First-principles data

Bi3SbTe6 (Cm, no. 8); r2SCAN+rVV10 (remark: doubtful: it includes the strain energy of another functional's geometry); ΔHf: -0.23 eV atom⁻¹
Ge3SSeTe (Cm, no. 8), (010) slab, 6.0 Å thin film; DFT-PBE; EA: 4.24 eV
Ti3Se2Te4 (P3m1), Cl substituting for Se (site 1 of 2), 1 in 8; PBE+D3(BJ); electronic DOS in a window of about ±0.4 eV centered on the Fermi energy: 0.502 states/eV per atom
monoclinic Cu2GeS3 (Cc), (010) surface, 16.7 Å film; DFT-HSE06; calculated min. direct gap: 1.406 eV; vs experimental value: bulk Cu2GeS3 (Cc): band gap = 1.59 eV (exciton photoluminescence)
orthorhombic palladium monosilicide, (010) slab, 6.9 Å thin film; DFT-r2SCAN (remark: doubtful: it includes the strain energy of another functional's geometry); surface formation energy: 1.49 J m-2
InGaN2 (P3m1), neutral In vacancy, 36-atom cell, from the pure elements; DFT-PBE (remark: doubtful: it includes the strain energy of another functional's geometry); energy of formation: 5.31 eV
Ni4Pd8Pt3Co (R3m, no. 160); DFT-PBEsol (remark: doubtful: the cell and its end members may not have kept one structure); formation energy referenced to the R3m phases of CoPd2Ni and PtPd2Ni: 1.784 meV atom⁻¹
BaSeS (Cc, no. 9); DFT-PBE; ΔHf: -1.40 eV atom⁻¹
Mo4Ta (I4/m, no. 87), substitutional Hf impurity at the Ta site, 1 in every 5 substituted; DFT-PBEsol; electronic DOS in a window of about ±0.4 eV centered on the Fermi energy: 0.514 states/eV per atom
TaTiSi2 (R-3m), neutral Ta vacancy, 28-atom cell, from the pure elements; DFT-PBEsol; energy of formation: 1.79 eV
ordered Cd0.25Zn0.75O (P3m1, no. 156), (11-20) slab, 5.0 Å thin film; DFT-PBE; nearest-neighbor distance averaged over all atoms: 1.949 Å; z_max − z_min of the slab's atomic positions: 3.753 Å; shortest interatomic contact: 1.879 Å
rock-salt tantalum carbide (Fm-3m, no. 225); PET-MAD-S 1.6 (machine-learned potential); volume: 11.1 Å³/atom; vs experimental value: volume = 11.04 Å³/atom (diffraction)
Ni3Pd3Rb4S8 (C2, no. 5), neutral Ni antisite on the Pd site (site 3 of 3), vs. pure elements, 36 atoms/cell; r2SCAN+rVV10; energy of formation: -0.09 eV
MgInAl2Si2 (Pmn21); PET-MAD-S 1.6 (machine-learned potential); volume: 18.7 Å³/atom
Ti3Se4Te2 (P-3m1, no. 164), neutral missing Se atom (site 1 of 2), vs. pure elements, 36 atoms/cell; r2SCAN+D3(BJ)-ATM (remark: doubtful: it includes the strain energy of another functional's geometry); energy of formation: 3.08 eV
potassium niobate (Amm2, no. 38), neutral Li in an interstitial position, cell size N_atoms = 30; DFT-PBE; maximum change in position of a host atom: 0.355 Å
ordered PtGe0.5Si0.5, (001)-cut slab, film thickness ~7 Å, plane indexed on the ordered lattice, V replacing the outermost Ge atoms; r2SCAN+rVV10; net magnetization: 0.28 Bohr magnetons per atom
boron nitride (Fmm2, no. 42), two-dimensional crystal, 4-layer; HSE06@PBE; ionization energy: 6.50 eV
zirconium germanate (I41/a, no. 88); revPBE; ΔHf: -2.43 eV atom⁻¹
BiSbSe3, substitutional Mn impurity at the Bi site in a sheet, doped with 14.3% manganese; DFT-PBE (remark: doubtful); workfunction: 5.29 eV
stishovite (SiO2) (P42/mnm), (110) surface, 9.0 Å film; DFT-PBE; EA: 4.32 eV; vs experimental value: SiO2 (phase not stated): electron affinity = 0.9 eV
SiWO4 (Cmmm, no. 65), (100) slab, 6.4 Å thin film; DFT-PBE; EA: 4.84 eV
NbTaO5 (Pmc21, no. 26); DFT-PBEsol; unit-cell parameter a: 3.784 Å; lattice constant b: 7.333 Å; cell parameter along the c axis: 6.195 Å
PtTiSi2, (010)-cut slab, film thickness ~9 Å, plane indexed on the ordered lattice; DFT-PBE; calculated band gap: 0.00 eV